DFT results

We ran hybrid DFT (HSE06) on ScAuPd4 (F-43m) and found that its formation energy is -0.57 eV/atom.
When Fe7Co (R-3m) is calculated with hybrid DFT (HSE06), the formation energy is -0.10 eV/atom.
We ran DFT (PBEsol) on TaWNb2S8 (P3m1) (remark: doubtful: it includes the strain energy of another functional's geometry) and found that its formation energy is -1.11 eV/atom.
We ran DFT-LDA on CaMgS2 (Pmmn) and found that its formation energy is -1.93 eV/atom.
When MgZn4Se5 (I4/mmm) is calculated with DFT (r2SCAN), the formation energy is -0.71 eV/atom.
When magnesium sulphide (MgS) (F-43m) is calculated with vdW-DF3-opt2, the formation energy is -1.58 eV/atom. Experiment gives MgS (Fm-3m) a formation enthalpy of -347 kJ/mol (298 K).
We ran SCAN on CaNiO2 (P4/mmm) (remark: doubtful: it includes the strain energy of another functional's geometry) and found that its formation energy is -2.17 eV/atom.
When Fe3Ru4Si (I4/mmm) is calculated with PET-OMat-S (machine-learned potential), the formation energy is -0.09 eV/atom.
When Na3CaYTe4 (P-43m) is calculated with DFT (r2SCAN) (remark: doubtful: it includes the strain energy of another functional's geometry), the formation energy is -1.21 eV/atom.
We ran DFT-LDA on CsCl-type MgY and found that its formation energy is -0.10 eV/atom. When MgY (Pm-3m) is measured, the formation enthalpy is -25.2 kJ/mol (powder).
We ran PET-OMat-S (machine-learned potential) on CeIrAl4Ge2 (P4/mmm) and found that its formation energy is -0.63 eV/atom.
When lanthanum yttriate (LaYO3) (R-3) (R-3 ordering, 56% unlike pairs) is calculated with SevenNet-l3i5+D3(BJ) (machine-learned potential), the formation energy is -3.53 eV/atom.
When NiGeS3 (P-31m) is calculated with rev-vdW-DF2, the formation energy is -0.29 eV/atom.
We ran DFT (r2SCAN) on NiAgIn4 (P4/mmm) and found that its formation energy is -0.12 eV/atom.
We ran r2SCAN+rVV10 on C8H26Al2N4 (P-1) and found that its formation energy is -0.22 eV/atom.
We ran hybrid DFT (HSE06) on Cu2Zn3Ga3 (R32) and found that its formation energy is -0.02 eV/atom.